Simulation summary

Compound & Space group & Case & Method & Remark & Result & lab value \\
\hline
RbKTe2 & P-62m & - & r2SCAN+rVV10 with independent particles and HSE06's gap, where absorption reaches 1 per μm & by direct transitions alone, 1.91 eV above the indirect gap & photon energy at which the absorption coefficient reaches 1 μm⁻¹ 2.92 eV & - \\
LaMg7Al5 & Imm2 & - & r2SCAN meta-GGA & - & incompressibility 56 GPa & - \\
scandium niobium aluminum carbide (Sc2Nb2AlC3) & P6_3/mmc & - & GGA-PBEsol & - & rigidity modulus 107 GPa; Young's modulus of elasticity 262 GPa & - \\
zinc gallium nitride (ZnGa4N5) & I-4 & - & r2SCAN meta-GGA & - & net spin moment 0.00 μB per atom & - \\
ZnTeO4 & Cmmm & - & HSE06 hybrid DFT & - & calculated smallest direct gap 2.23 eV & - \\
tellurium dioxide (TeO2) & P-3m1 & (0001) surface plane & r2SCAN meta-GGA & - & surface energy γ 0.04 J/m2 & - \\
SbTe5 & P-3m1 & - & r2SCAN+rVV10 & - & net spin moment 0.00 μB per atom & - \\
lanthanum cobalt antimonide (LaCoSb2) & P4/nmm & - & DFT-LDA & - & volumetric mass density 8.02 g cm⁻³; energy relative to competing phases 52 meV per atom; electronic density of states at the Fermi level N(EF) 0.65 per eV per atom & - \\
iron tantalum oxide (Fe2TaO5) & P-1 & - & HSE06, on the structure from r2SCAN+U, of the electrons alone, at long wavelengths & - & refractive index n 2.261; n_max − n_min 0.155 & - \\
LaAgZnTeO6 & P2_1 & temperature: 300 & Boltzmann equation in the hybrid HSE06 & - & HSE06-BTE ⟨κl⟩ at 300 K 1.77 W/(m·K); lowest directional lattice thermal conductivity at 300 K from the Boltzmann transport equation with HSE06 1.57 W/(m·K); κL,max/κL,min at 300 K (HSE06, BTE) 1.19; phonon ⟨Γ/ω⟩ at 300 K (HSE06, BTE) 5.05 %; κC/(κP + κC) at 300 K (phonon BTE, HSE06) 24.12 % & - \\
TiSe2S & P2_1/m & - & HSE06 hybrid DFT & - & calculated smallest direct gap 0.71 eV; calculated electronic band gap Eg with SOC included 0.52 eV & - \\
Be2GeSiN4 & I-4 & temperature: 300, bands: hse06, carriers: holes, doping: 19 & strained cells' levels (r2SCAN, without spin-orbit coupling) & - & deformation potential E_def of the valence band 2.0 eV & - \\
Hg2MoO4 & P21/c & - & r2SCAN meta-GGA & - & calculated Kane energy at the minimum direct band gap 1.56 eV & - \\
lanthanum heptatantalate (LaTa7O19) & P1 & - & HSE06 hybrid DFT & - & cell volume per atom 13.5 Å³/atom & - \\
zinc silicate phase II & - & - & HSE06 with independent particles, at long wavelengths & - & long-wavelength birefringence in the independent-particle approximation with HSE06 bands 0.014; long-wavelength refractive index (HSE06-IPA) 1.70 & Zn2SiO4 (willemite): refractive index 1.691 (natural mineral); Zn2SiO4 (willemite, R-3): size of the birefringence 0.03 (at 589 nm) \\
calcium hydride (CaH2) & Fm-3m & - & HSE06+D3 & - & net spin moment 0.00 μB per atom & - \\
CsCl-type PdIn & - & - & r2SCAN meta-GGA & - & E_form -0.57 eV atom⁻¹ & formation enthalpy -122.8 kJ/mol, or -0.6364 eV/atom (powder, 320 K, liquid-tin solution calorimetry) \\
cesium lutetium gallium oxide (Cs2LuGaO4) & P1 & - & r2SCANh & without LO-TO splitting & ω_max(Γ) 831 cm⁻¹ & - \\
zinc beryllium telluride (ZnBeTe2) & I-42d & (110) surface plane & r2SCAN meta-GGA & - & ionization energy 5.48 eV & - \\
cadmium zinc phosphide (CdZnP4) & C2 & - & HSEsol & - & high-frequency relative permittivity 8.24; min ω_opt(Γ) 88 cm⁻¹; max. Gamma-point phonon frequency (incl. LO/TO splitting) 497 cm⁻¹ & - \\
potassium tetratitanate (K2Ti4O9) & C2/m & - & r2SCAN+U & - & E_form -3.10 eV atom⁻¹ & - \\
Sc2PdGa8 & P4/mmm & - & r2SCAN meta-GGA & - & spin polarization of the current (negative for minority spin) 0.00 %; min. plasma freq. over all directions 3.81 eV; largest principal plasma frequency 6.01 eV; ρλ product 13.4 10⁻¹⁶ Ω m²; ρλ figure of merit along the optimum axis 11.1 10⁻¹⁶ Ω m²; ρ0λ along the worst transport axis 23.3 10⁻¹⁶ Ω m² & - \\
tribarium tungstate (Ba3WO6) & P2_1/c & - & r2SCAN+U & - & E_form -2.93 eV atom⁻¹ & - \\
PaBO4 & I4_1/amd & temperature: 300 & HSE06 hybrid DFT & - & lattice thermal conductivity (LTC) along the highest-LTC direction, HSE06-BTE, 300 K 14.48 W/(m·K); HSE06-BTE average κ_lat at 300 K with no isotope scattering 11.65 W/(m·K); Γ_4ph/Γ_total of heat-carrying modes (300 K, BTE, HSE06) 5.0 %; phonon mean free path at which the normalized cumulative κL reaches 0.5 (BTE with HSE06, T = 300 K) 32.3 nm; a-axis lattice thermal conductivity at 300 K (BTE, HSE06) 10.17 W/(m·K); κ_lat along the b axis at 300 K from the phonon Boltzmann equation in HSE06 10.17 W/(m·K) & - \\